First-principles data

Crystal & Space group & System & Theory & Result & expt. \\
\hline
B20 MnSi & - & - & r2SCAN+rVV10 & mean atomic volume 11.8 Å³/atom & volume 11.82 Å³/atom (diffraction) \\
ordered LaP₀.₂Sb₀.₈ & #139 & - & GAM & density of states N(E) averaged over approximately EF ± 0.2 eV 0.123 states/eV per atom & - \\
HfTi₂SnS₈ & #156 & 3 GPa & HSE06+D3 & mean atomic volume 19.7 Å³/atom & - \\
MgAl₁₀O₁₆ & #160 & uniaxially strained by -0.8% along [11̄00] & HSE06 & a-axis length 5.625 Å; c-axis length 27.14 Å; ρ 3.665 g cm⁻³; average nearest-neighbor distance ⟨dNN⟩ 1.811 Å; minimum distance from Al to its nearest neighbors 1.743 Å; maximum first-shell bond length around aluminum 2.014 Å & - \\